First-principles data

PBE predicts that SnSiC$_2$ in P3m1, No. 156 has a V/N of 13.4 Å3/atom. PET-OMat-S (machine-learned potential) predicts that Sn$_4$SiCGe$_4$ in Imm2, No. 44 has a V/N of 24.9 Å3/atom. PET-OMat-S (machine-learned potential) predicts that B$_6$P in R$\bar{3}$m, No. 166 has a V/N of 8.8 Å3/atom. MACE-MPA-0 (machine-learned potential) predicts that LiRuGa$_2$ in Fm$\bar{3}$m, No. 225 has a V/N of 13.7 Å3/atom. When it is measured, the volume is 14.03 Å³/atom (diffraction). SevenNet-l3i5 (machine-learned potential) predicts that W$_3$Mo$_2$ in Fmmm, No. 69 has a V/N of 16.1 Å3/atom. LDA predicts that BiCl$_4$ in Cmmm, No. 65 (remark: doubtful: it relaxed to a cell whose proportions differ from the given one's by over 8%) has a V/N of 26.2 Å3/atom. r2SCAN predicts that In2AsP in P-4m2 has a V/N of 27.1 Å3/atom. PBEsol gives chalcopyrite CuTlSe$_2$ a V/N of 25.1 Å3/atom. When CuTlSe2 (I-42d) is measured, the volume is 24.81 Å³/atom (diffraction). MEAM (force field) gives Ni$_2$Cu$_3$ in R$\bar{3}$m, No. 166 a V/N of 11.4 Å3/atom. MACE-MPA-0 (machine-learned potential) predicts that CdMgHg$_2$STe$_3$ in Pm, No. 6 has a V/N of 33.7 Å3/atom. PBEsol gives PdAuSn$_8$ in C222, No. 21 a V/N of 24.2 Å3/atom. BLYP+D3(BJ)+SOC gives sphalerite-type CdSe a V/N of 28.6 Å3/atom. In experiments on CdSe (P63mc), the volume is 28.05 Å³/atom (diffraction).